First-principles data

DFT (PBE) run on hafnium niobium titanium silicide (HfNbTi2Si4) [No. 47], at 4 GPa finished: volume = 15.3 Å³/atom
DFT (PBEsol) run on Li-Cu-Ag-Al compound Li4Cu2AgAl [No. 166] finished: volume = 13.5 Å³/atom
DFT (PBEsol) run on Sn2PbSi [R3m], -1% uniaxial strain along [0001] finished: volume = 32.1 Å³/atom
DFT (PBEsol) run on Mo-Pt-Ni compound MoPtNi [No. 44], -1% uniaxial strain along [001] finished: volume = 13.4 Å³/atom
DFT (PBEsol) run on HfO2 [P42/nmc], -1.2% uniaxial strain along [001] finished: volume = 10.8 Å³/atom; vs experiment: unstrained HfO2 (P21/c): volume = 11.53 Å³/atom (diffraction)
DFT (PBE) run on copper silver bromide (Cu3AgBr4) [No. 215] finished: volume = 25.5 Å³/atom
MACE-MPA-0 (machine-learned potential) run on lead niobium tin oxide (Pb2NbSnO6) [No. 123] finished: volume = 14.0 Å³/atom
PET-OMAD-S (machine-learned potential) run on lithium zinc tin sulfide (Li2ZnSnS4) [No. 121] finished: volume = 20.7 Å³/atom
DFT (PBEsol) run on Cu4Sc3GaO8 [P-3m1] finished: volume = 12.1 Å³/atom
MACE-MPA-0 (machine-learned potential) run on potassium lanthanum titanium oxide (KLaTi2O6) [No. 123] finished: volume = 12.2 Å³/atom
DFT (PBEsol) run on AuAlSeTe [R3m] finished: volume = 27.1 Å³/atom
MACE-MPA-0 (machine-learned potential) run on platinum palladium nickel silicide (PtPdNi2Si4) [No. 6], +1.6% biaxial strain in the (010) plane finished: volume = 13.7 Å³/atom
DFT (PBE) run on ordered Ga0.5In1.5O3 [No. 146] finished: volume = 12.4 Å³/atom
rev-vdW-DF2 run on magnesium tin oxide (MgSnO2) [No. 25] finished: volume = 17.1 Å³/atom
PBE+U run on Rb3Ni2O4 [Cc] finished: volume = 17.3 Å³/atom
DFT (PBEsol) run on vanadium oxide (V2O5) [No. 139] finished: volume = 15.3 Å³/atom; vs experiment: V2O5 (Pmmn): volume = 12.91 Å³/atom (diffraction)
DFT (PBEsol) run on KH [Fm-3m] finished: volume = 22.0 Å³/atom; vs experiment: volume = 23.15 Å³/atom (diffraction)
DFT (PBEsol) run on ordered Ge0.5Si2Sn0.5C2 [No. 44] finished: volume = 13.0 Å³/atom
DFT (PBEsol) run on ruthenium cobalt platinum silicide (RuCoPt2Si8) [No. 99] finished: volume = 14.7 Å³/atom
PET-OMat-S (machine-learned potential) run on GaB2As3 [Imm2] finished: volume = 16.8 Å³/atom
rev-vdW-DF2 run on NbMoS3Se [P3m1], -1.2% biaxial strain in the (10-10) plane finished: volume = 18.8 Å³/atom
rev-vdW-DF2 run on In2PI [No. 187], at 1 GPa finished: volume = 35.4 Å³/atom
DFT (PBEsol) run on ordered PbZr0.5Hf0.5Se3 [No. 8] finished: volume = 31.1 Å³/atom
DFT (PBEsol) run on indium aluminum oxide (InAlO3) [No. 194], -0.75% biaxial strain in the (0001) plane finished: volume = 10.9 Å³/atom
DFT (PBEsol) run on 3C-AlN finished: volume = 10.5 Å³/atom; vs experiment: AlN (P63mc): volume = 10.43 Å³/atom (diffraction)
PET-OMat-S (machine-learned potential) run on CsPbBr2I [P4/mmm], Pmmm order finished: volume = 46.3 Å³/atom
PET-OMAD-S (machine-learned potential) run on titanium niobium aluminum carbide (Ti3Nb3Al2C4) [No. 164] finished: volume = 12.8 Å³/atom
DFT-LDA run on AlInSb2 [P-4m2], +0.75% uniaxial strain along [001] finished: volume = 31.2 Å³/atom
PET-OMAD-S (machine-learned potential) run on Al4AsN3 [No. 215] finished: volume = 13.1 Å³/atom
MACE-MPA-0 (machine-learned potential) run on ordered Hf1.5Zr0.5CN [No. 6], -0.5% uniaxial strain along [001] finished: volume = 12.1 Å³/atom
PET-OMAD-S (machine-learned potential) run on Tl6NbAsSe8 [No. 215], -3% biaxial strain in the (001) plane finished: volume = 27.8 Å³/atom
DFT-LDA run on 3R-MoSe2, +0.5% biaxial strain in the (0001) plane finished: volume = 19.8 Å³/atom